Calculated properties

Calculations on Mg3BN3 in P4/mmm with HSE (remark: without LO-TO splitting) yield a top zone-centre optical mode of 1798 cm-1. Calculations on hexagonal NbSe in P-6m2 with MACE-MPA-0 (machine-learned potential) yield an average volume per atom of 18 A^3/atom. With r²SCAN, we obtain for triclinic Zn2SnSiBiAs3 in P1 a hole eff. mass (directional harmonic avg.) of 0.172 m_0. Calculations on CsKPdBr4 in I-4m2 with GGA-PBEsol yield an electron effective mass m* of 0.95 m_0. Calculations on tetragonal LiBeAs in P4/nmm with MS-B86bl yield a calculated minimum direct band gap of 1.457 eV. Calculations on trigonal HfSn2SSe5 in P3m1 with rVV10 yield a compression modulus of 35 GPa. Calculations on MnB2 in P63/mmc with OFR2 (remark: doubtful) yield an average volume per atom of 8 A^3/atom. Measurements on MnB2 (P6/mmm) find a volume of 7.92 Å³/atom (diffraction). Calculations on Cs3NaMoWO8 in P3m1 with r²SCAN yield a lowest zone-center optical phonon frequency (negative if imaginary) of 34.05 cm-1, an orientationally averaged electronic relative permittivity εr,∞ of 2.723, an isotropically averaged refractive index n(λ → ∞) of 1.650 and an extraordinary minus ordinary refractive index of 0.032. With PBEsol on HSE06 bands + SOC, we obtain for tetragonal In2AlBN4 in I-4 (+1% strain applied along the [110] axis) an orientation-averaged electron mobility at 300 K of 575.2 cm² V⁻¹ s⁻¹, an electron mobility along the stress direction at 300 K of 641.4 cm² V⁻¹ s⁻¹, a mean transverse electron mobility (⊥ to the loading axis, 300 K) of 542.2 cm² V⁻¹ s⁻¹, an orientation-averaged mobility of holes at 300 K of 42.41 cm² V⁻¹ s⁻¹, a hole mobility along the stress direction at 300 K of 47.21 cm² V⁻¹ s⁻¹ and a mean transverse hole mobility μh (⊥ loading axis, T = 300 K) of 40.01 cm² V⁻¹ s⁻¹. Calculations on rhombohedral CaRhCl6 in R-3m with GGA-PBEsol (remark: doubtful) yield an average volume per atom of 30 A^3/atom. Calculations on epsilon-InSe (+1% strain applied along the [11-20] axis) with LDA yield an average volume per atom of 28 A^3/atom. With PET-OMat-S (machine-learned potential), we obtain for trigonal Mg2SiO4 in P-3m1 ((0001) biaxial strain, ε = +0.5%) a Tr(κL)/3 at 300 K of 6.204 W/m-K, a phonon thermal conductivity κph in the plane normal to c at 300 K of 4.061 W/m-K, a lattice contribution to the c-axis thermal conductivity at 300 K of 10.49 W/m-K and a direction-averaged lattice contribution to the thermal conductivity at 300 K with every element isotopically pure of 6.303 W/m-K. As measured, unstrained Mg2SiO4 (forsterite, Pnma) has a thermal conductivity of 3.46 W/(m K) (ceramic), a thermal conductivity of 3.3 W/(m K) (ceramic) and a thermal conductivity of 5.12 W/(m K) (average over directions). With GGA-PBEsol, we obtain for triclinic Be3Zn3Te4Se2 in P1 (remark: doubtful: it relaxed to a cell whose proportions differ from the given one's by over 8%) a ΔHf of -0.4 eV atom⁻¹. Calculations on spinel Mg2GeO4 ((001) biaxial strain, ε = -1%) with HSE06+BSE yield a refractive index n at 589 nm with electron-hole interaction of 1.836. In experiments on unstrained Mg2GeO4 (Fd-3m), the refractive index is 1.769 (powder, at 589 nm, grain immersion in white light). Calculations on orthorhombic MgAgZn in Imma with mBEEF yield a ΔHf of -0.2 eV atom⁻¹. Calculations on monoclinic Ba2SrCaTe4 in P2/m with r²SCAN yield a unit-cell edge length a of 8.330 Å, a cell parameter along the b axis of 4.811 Å, a lattice parameter c of 8.345 Å, a mass density of 4.807 g/cm^3, a mean nearest-neighbour (NN) spacing of 3.347 Å and a conventional-cell β of 109.4 degrees.